First-principles data

| compound | space group | system | theory | remark | result |
|---|---|---|---|---|---|
| HoSc3Se | Cmcm | - | r²SCAN | - | mean atomic volume 23.4 A^3/atom |
| HfTe (211) surface | I4_1md | - | r2SCAN+rVV10 | - | surface energy 1.26 J m-2 |
| TmLu3Al8 | R3m | - | r²SCAN | - | bulk resistivity at room temperature 22.9 uOhm cm |
| Ba3Sc2Te2O12 | P-6m2 | - | r²SCAN | - | mean atomic volume 15.5 A^3/atom |
| MgFe2Rh4Hg2H | I4/mmm | - | r²SCAN | - | highest magnetic moment on any atom 3.44 μB; μ_0M 0.00 T; abs((N_↑ − N_↓)/(N_↑ + N_↓)) at E_F 0.00 %; energy change from FM to the most stable non-FM ordering -35 meV per magnetic atom |
| B5O6Cl3 | R-3c | - | HSE06 | - | mean atomic volume 17.7 A^3/atom |
| Sr4BiO7 | P2_1 | - | HSE06 | - | computed E_gap 2.41 eV |
| Pd8InB (10-11) surface | P3m1 | - | PBEsol | - | surface energy 1.59 J m-2 |
| Sr4Ru2O9 | P321 | - | r²SCAN | - | mean atomic volume 14.5 A^3/atom |
| NaZr2N2Cl2 | R-3m | - | r²SCAN | - | modulus of rigidity (G) 27 GPa; Young modulus 74 GPa |
| MgBeSi2C3 | P63/mmc | - | r²SCAN | - | ΔH_f -0.14 eV per atom |
| Sc11V4O25 | P1 | - | r2SCAN+U | the magnetic order is undecided | highest magnetic moment on any atom 0.78 μB; μ_0M 0.08 T; energy change from FM to the most stable non-FM ordering 0.0 meV per magnetic atom |
| HgSn3Se7 | R-3 | - | r2SCAN+rVV10 | - | mean atomic volume 26.6 A^3/atom |
| LaY(BO3)2 | Pmc2_1 | - | an estimate of Ce³⁺'s light (PBEsol ΔSCF and a learned potential's force constants) | - | Ce(III) luminescence Stokes shift (est.) 0.48 eV; est. emission FWHM per band (Ce³⁺ doublet, 300 K) 281 meV |
| MnCo4Al5 (130) surface | P4/m | - | r²SCAN | - | vacuum work function 4.65 eV |
| Zn14InGa3O20 | Cmc2_1 | - | r²SCAN | - | ΔH_f -1.72 eV per atom |
| Ni4Al7Se2 | R-3m | - | r²SCAN | - | bulk modulus B_0 105 GPa |
| Cs15LiPd8I16Cl32 (10-1) surface | C2 | - | r²SCAN | - | surface energy 0.15 J m-2 |
| CaPd2O5 | P-1 | - | r²SCAN | - | mean atomic volume 12.9 A^3/atom |
| HgGe20Sb3I3 | Pm-3n | - | r2SCAN+rVV10 | - | modulus of rigidity (G) 48 GPa; Young modulus 116 GPa |
| KTl3MnV2TeO12 | P1 | - | HSE06 | - | computed E_gap 2.63 eV |
| Ba2V3O8 | Pba2 | - | r2SCAN+U | - | bulk modulus B_0 63 GPa |
| MgZnGeSeBrCl3 | Pm | S replacing Cl (S_Cl) | r2SCAN+rVV10, against HSE06's band edges | relaxed again to a c axis 7% shorter than its try's | depth of the defect's deepest level from the nearer band edge 1.15 eV; dopant acceptor ionisation energy from the valence-band edge 1.15 eV |
| MoGaGe | Fdd2 | - | r²SCAN | - | bulk modulus B_0 173 GPa |